First-principles data

ZrPtGe in Pnma, No. 62, -1% (001) biaxial strain | LAK | N(E) within ~0.4 eV of E_F: 0.224 states/eV per atom
Fe9Al2Ga in P-3m1 | LDA (VWN) | N(E) within ~0.4 eV of E_F: 0.796 states/eV per atom | spin polarization around the Fermi energy: -26.17 % | largest atomic spin magnetic moment: 2.315 μ_B
HfPdAu6 in C2/m, C2/m order with 50% unlike pairs | GGA-PBEsol | N(E) within ~0.4 eV of E_F: 0.425 states/eV per atom
HfZrC2 in P-6m2, No. 187 | r²SCAN | N(E) within ~0.4 eV of E_F: 0.165 states/eV per atom | configurational energy (P63/mmc ordering taken as zero): 8.892 meV/atom
Ti5W3CN3 in Imm2, No. 44 | r²SCAN | N(E) within ~0.4 eV of E_F: 0.584 states/eV per atom
Sr3Ta2TiO9 in P-3m1, -0.8% uniaxial strain along [11-20] | LDA | N(E) within ~0.4 eV of E_F: 0.205 states/eV per atom | energy difference ΔE with respect to the unstrained lattice: 0.620 meV/atom | applied uniaxial stress (σ > 0 for tension): -2.053 GPa
Ti3MoSi4C8 in R3m | LDA | N(E) within ~0.4 eV of E_F: 0.241 states/eV per atom
Be8HfTa3 in Fmmm | r²SCAN-L | N(E) within ~0.4 eV of E_F: 0.346 states/eV per atom
Mn4Al4Si3Ge in I4mm, No. 107, spin-unpolarized | v2-sregTM | N(E) within ~0.4 eV of E_F: 0.900 states/eV per atom
Fe6Pt5Ni in Immm, No. 71, +2% (100) biaxial strain | BEEF-vdW | N(E) within ~0.4 eV of E_F: 0.727 states/eV per atom | spin polarization around the Fermi energy: -40.54 % | largest atomic spin magnetic moment: 2.859 μ_B
Sc6Co3AsP2 in C2, No. 5, under 5 GPa pressure | GGA-PBEsol | N(E) within ~0.4 eV of E_F: 0.684 states/eV per atom
Mn3Rh in P-4m2, No. 115, +3.6% [001]/[110] shear strain | GGA-PBEsol | N(E) within ~0.4 eV of E_F: 1.106 states/eV per atom | largest atomic spin magnetic moment: 2.029 μ_B | energy difference ΔE with respect to the unstrained lattice: 7.645 meV/atom | σ_shear: 5.723 GPa; vs experimental value: unstrained Mn3Rh (Pm-3m): ordered moment 3.5 μB (for Mn, triangular structure, neutron diffraction)
Ba2Ir3Pt in C2/m, No. 12 | r²SCAN | N(E) within ~0.4 eV of E_F: 0.832 states/eV per atom
Ta2TiSi3C6 in P3m1 | optB88-vdW | N(E) within ~0.4 eV of E_F: 0.309 states/eV per atom
ScGe3BiTe6 in R3m | v2-sregTM (remark: doubtful: the average over energy may be far from the value at the Fermi level itself, and can even change the other way) | N(E) within ~0.4 eV of E_F: 0.334 states/eV per atom
NiPt in P2/m, No. 10 | r²SCAN | N(E) within ~0.4 eV of E_F: 0.964 states/eV per atom | spin polarization around the Fermi energy: -52.52 % | largest atomic spin magnetic moment: 0.916 μ_B; vs experimental value: Ni0.5Pt0.5 (alloy, Fm-3m): ordered moment 0.28 μB (for Ni, magnetic diffuse neutron scattering)